DFT results

| compound | symmetry | system | method | result | lab value |
|---|---|---|---|---|---|
| CsGaTe2 | C2/m | - | r2SCAN+rVV10 | formation energy per atom -0.86 eV per atom | - |
| MgTe | F-43m | - | HSE | calculated minimum direct band gap 3.27 eV; calculated band gap with SOC 2.99 eV; density 3.73 g cm⁻³; E_compound − E_competing phases -505 meV atom⁻¹ | band gap 3.6 eV, band gap 3.67 eV (2 K); MgTe (wurtzite, P63mc): density 3.85 g/cm³ |
| Sr2SbI | R-3m | temperature: 300 | r2SCAN+rVV10 | r2SCAN-BTE phonon thermal conductivity at 300 K, maximised over all directions 1.33 W m⁻¹ K⁻¹; isotopically pure average lattice thermal conductivity at 300 K (r2SCAN, BTE) 1.23 W m⁻¹ K⁻¹; r2SCAN BTE 4ph share of heat-carrying phonon scattering at T = 300 K 15.9 %; phonon MFP at 50% of cumulative κ_L at 300 K from the Boltzmann transport equation with r2SCAN 12.8 nm; aa component of the lattice thermal conductivity tensor at 300 K (BTE with r2SCAN force constants) 1.33 W m⁻¹ K⁻¹; κ_ph(300 K) parallel to b from the Peierls–Boltzmann equation at the r²SCAN level 1.33 W m⁻¹ K⁻¹ | - |
| W2Si3O12 | C2/c, No. 15 | - | r²SCAN | modulus of rigidity 41 GPa; Young's modulus 91 GPa | - |
| Sc3BN | P3m1 | - | r²SCAN | modulus of rigidity 61 GPa; Young's modulus 152 GPa | - |
| (SF3)(BF4) (trifluorosulfonium tetrafluoroborate) | R3m, No. 160 | - | HSE06+D3 | average volume per atom 14.9 Å^3/atom | (SF3)(BF4) (Pnma): volume 13.77 Å³/atom (diffraction) |
| Ni2Cu4Ga6Al3 | P4/mmm | spin-orbit: if heavy | phonons alone in r2SCAN, at 300 K | phonon-limited electrical resistivity at 300 K (r2SCAN, including any spin-orbit correction) 11.81 μΩ-cm; electron mean free path λ at 300 K (r2SCAN, with any SOC correction) 10.5 nm | - |
| PdGeSe | Pca2_1, No. 29 | - | r2SCAN+rVV10 | density 7.72 g cm⁻³; E_compound − E_competing phases -32 meV atom⁻¹; E_coh per atom 4.19 eV per atom | - |